| compound | symmetry | case | measured | method | remark | cell volume per atom [Å3/atom] |
|---|---|---|---|---|---|---|
| Ba2STe | P4/mmm | - | - | DFT-PBEsol | - | 37 |
| Ir₄NiSi₂ | No. 166 | (0001)-plane biaxial strain: +3% | - | DFT-PBEsol | - | 14 |
| MgZr₂Cu | No. 99 | - | - | MS-B86bl | - | 20 |
| Ni₂Si₃ | No. 194 | - | - | MS2 | - | 13 |
| Mg₄S₂SeTe | No. 38 | - | - | MS-PBEl | - | 27 |
| BaLa | No. 164 | - | - | DFT-r2SCAN | - | 49 |
| CsRbHfBr₆ | No. 82 | - | - | DFT-PBEsol | - | 34 |
| TaNb₂Ru₆Pt₃ | No. 12 | - | - | vdW-DF3-opt1 | - | 15 |
| 1T-PdSe2 | P-3m1 | +1% uniaxial strain along [0001] | unstrained PdSe2 (Pbca): volume 21.20 Å³/atom (diffraction) | DFT-r2SCAN | - | 21 |
| MnFeB2 | Imm2 | - | - | DFT-HSE06 | doubtful: a missing or small moment may come from starting with too little spin, or none | 8 |
| SnGeSiO₆ | No. 149 | (0001)-plane biaxial strain: -1.5% | - | DFT-PBEsol | - | 10 |
| RuNiAl₂ | No. 225 | - | - | DFT-PBEsol | - | 12 |